Computed values

PBE run on (110)-oriented ferroelectric sodium nitrite surface, 11.9 Å film finished: E_vac − E_VBM = 5.6 eV
r²SCAN+D4 run on (100)-oriented Ga₄AlPAs₄ surface [#44], 8.0 Å film finished: E_vac − E_VBM = 5.4 eV
PBEsol run on (100)-oriented Si₃GeSn₂ surface [#44], 4.1 Å film, hydrogen-capped finished: E_vac − E_VBM = 4.8 eV
PBE+D3(BJ) run on WMoO₄ [#8], 2D slab, 2 layers finished: E_vac − E_VBM = 6.4 eV
PBEsol run on (010)-oriented hafnium titanate surface [#7], 4.7 Å film finished: E_vac − E_VBM = 7.8 eV
PBEsol run on (100)-oriented magnesium metasilicate surface [#12], 6.2 Å film finished: E_vac − E_VBM = 7.8 eV
PBE run on (001)-oriented rock-salt zinc(II) oxide surface, 6.4 Å film finished: E_vac − E_VBM = 5.2 eV; vs lab value: ZnO (P63mc): ionisation energy = 7.82 eV (photothreshold)
PBE+D3(BJ) run on zinc dichloride [#137], 2D slab, 1 layer finished: E_vac − E_VBM = 7.7 eV
PBE run on (010)-oriented Nb₂AsP surface [#44], 3.4 Å film finished: E_vac − E_VBM = 4.9 eV
RPBE+D3 run on As₄TeSe₅, 2D slab (remark: doubtful) finished: E_vac − E_VBM = 4.9 eV
vdW-DF-C09 run on (112̄0)-oriented B4 magnesia surface, 5.0 Å film finished: E_vac − E_VBM = 5.1 eV; vs lab value: MgO (Fm-3m): ionisation energy = 6.7 eV (MIES)
LDA run on gallium(II) sulfide [#166], 2D slab, 3 layers finished: E_vac − E_VBM = 5.8 eV; vs lab value: GaS (P63/mmc): ionisation energy = 6.5 eV (ultraviolet photoemission in ultrahigh vacuum)
PBE0@PBE run on Ga₄SeS₃ [#8], 2D slab, 1 layer (remark: doubtful) finished: E_vac − E_VBM = 7.0 eV
revPBE+D3(BJ) run on Ge₄H, 2D slab finished: E_vac − E_VBM = 4.3 eV
r²SCAN+rVV10 run on WMoTe₄ [#8], 2D slab, 1 layer finished: E_vac − E_VBM = 5.0 eV
WC run on SnGeO4 [Cmmm], (100) surface, 9.7 Å film finished: E_vac − E_VBM = 7.7 eV